Simulation summary

PBE run on MgCd2ZnTe4 (#47), at 3 GPa finished: volume = 25.8 Å3/atom
PBE+D3(BJ) run on AlB3Sb4 (#25) (remark: doubtful: it relaxed to a cell whose proportions differ from the given one's by over 8%) finished: volume = 23.2 Å3/atom
PET-OMat-S (machine-learned potential) run on ordered GaP0.5As0.5 (#156) finished: volume = 22.3 Å3/atom
PET-OMat-S (machine-learned potential) run on NaScFe2O4 (#123) finished: volume = 12.1 Å3/atom
PBEsol+D3(BJ) run on In2AlAsSb2 (#156) finished: computed band gap = 0.00 eV
SevenNet-0 (machine-learned potential) run on beta-quartz GeO2 finished: volume = 16.8 Å3/atom; vs expt.: GeO2 (P42/mnm): volume 9.23 Å³/atom (diffraction)
r2SCAN run on CdZn3S2Te2 (Cmm2) finished: unit cell dimension a = 8.280 Å, b = 8.372 Å, unit cell dimension c = 5.833 Å, volumetric mass density = 5.157 g cm⁻³, nearest-neighbor distance averaged over all atoms = 2.470 Å, shortest bond length from S to its first coordination sphere = 2.382 Å
PBE run on ordered AlP0.5As0.5 (#160), at 2 GPa finished: volume = 21.6 Å3/atom
GW (G₀W₀@PBE) run on cubic BaZrO3 (Pm-3m) finished: computed min. direct gap = 4.818 eV; vs expt.: smallest direct gap 4.89 eV (cubic perovskite, UV-visible transmittance)
rev-vdW-DF2 run on MgGeSi2O6 (#146) finished: volume = 11.7 Å3/atom
PBEsol run on ScGaAl2N4 (#111), +1.5% shear strain between [001] and [100] finished: strain-induced change in total energy = 0.892 meV atom⁻¹, shear stress τ = 1.647 GPa
SCAN run on HfW2 (#227), on the lattice of HfV2 finished: near-Fermi-level density of states (DOS, window half-width ≈ 0.2 eV) = 0.394 states/eV per atom
PBEsol run on SnC6 (#191) (remark: doubtful: it relaxed to a cell whose proportions differ from the given one's by over 8%) finished: E_f = 0.25 eV/atom
PBEsol run on LaY (#160), at 4 GPa finished: computed band gap = 0.00 eV; vs expt.: LaY (phase not stated) at ambient pressure: band gap 0 eV (a metal, no gap)
MACE-MPA-0 (machine-learned potential) run on AsP4TaO10 (#7) finished: K_0 = 41 GPa
MACE-MPA-0 (machine-learned potential) run on In (#139) (remark: doubtful) finished: K_0 = 29 GPa; vs expt.: bulk modulus 41.1 GPa (fct)
PBE run on RbFeTe2 (#15), -1.5% biaxial strain in the (100) plane finished: distance from rubidium to the furthest atom in its first coordination sphere = 3.954 Å, ε_⊥ (normal to the (100) plane) = 1.839 %
PBEsol run on TiTaNb2Ru4 (#38), at 2 GPa finished: near-Fermi-level density of states (DOS, window half-width ≈ 0.2 eV) = 0.924 states/eV per atom
PBE run on CuInTe2 (#12), -0.5% biaxial strain in the (100) plane finished: near-Fermi-level density of states (DOS, window half-width ≈ 0.2 eV) = 0.656 states/eV per atom, mean carrier speed at the Fermi energy = 5.776 10⁵ m/s, strain-induced change in total energy = 0.387 meV atom⁻¹, mean in-plane stress σ_∥ (positive = tensile) = -0.353 GPa
RPBE run on RuPdGe2 (#31), -0.75% biaxial strain in the (100) plane finished: volume = 15.8 Å3/atom
revPBE run on ZrPtS2Se2, ultrathin sheet, +3% uniaxial strain in its plane, at right angles to a shortest lattice vector (remark: doubtful) finished: directionally averaged hole effective mass (harmonic mean) = 0.365 m0
PBE run on Lu2Ru2GeSi (Pmn21) finished: E_f = -0.75 eV/atom
PBE+D3(BJ) run on 1T-PtSe2 (P-3m1), -1% uniaxial strain along [1-100] finished: softest optical mode frequency at q = 0 (negative if unstable) = 158.2 cm^-1
PBE+D3(BJ) run on BiAlO3 (#160), +1.5% biaxial strain in the (0001) plane finished: volume = 11.5 Å3/atom
PBEsol run on In3Ga2AlN6 (#156), +1.5% uniaxial strain along [11-20] finished: strain averaged over the two transverse directions = -0.421 %
r2SCAN run on IrO2 (P42/mnm), -1% biaxial strain in the (110) plane finished: volume = 10.6 Å3/atom; vs expt.: unstrained IrO2 (P42/mnm): volume 10.68 Å³/atom (diffraction)
PBE+D3(BJ) run on ordered MoSe0.25S1.75 (#8), +1.5% biaxial strain in the (001) plane finished: unit cell dimension a = 25.32 Å, b = 3.211 Å, unit cell dimension c = 5.456 Å, volumetric mass density = 5.282 g cm⁻³, nearest-neighbor distance averaged over all atoms = 2.406 Å, shortest bond length from Se to its first coordination sphere = 2.521 Å
WC run on Ru2PtNi9 (#123) finished: total magnetic moment per atom = 0.55 μB/atom
PBEsol run on Ta2VN3 (P-6), +0.8% uniaxial strain along [1-100] finished: strain averaged over the two transverse directions = -0.210 %
PBEsol run on hcp Mo finished: volumetric mass density = 10.21 g cm⁻³, nearest-neighbor distance averaged over all atoms = 2.730 Å, unit cell dimension a = 2.730 Å, unit cell dimension c = 4.837 Å, average Mo-site bond length (12 nearest neighbors) = 2.809 Å; vs expt.: Mo (Im-3m): density 10.22 g/cm³ (at STP)
HSE06 run on rock-salt CdS (Fm-3m) finished: computed band gap = 0.89 eV; vs expt.: CdS (P63mc): band gap 2.42 eV (bulk)
PBE+SOC run on tetragonal WSi2 (#139), -2.4% biaxial strain in the (001) plane finished: near-Fermi-level density of states (DOS, window half-width ≈ 0.2 eV) = 0.107 states/eV per atom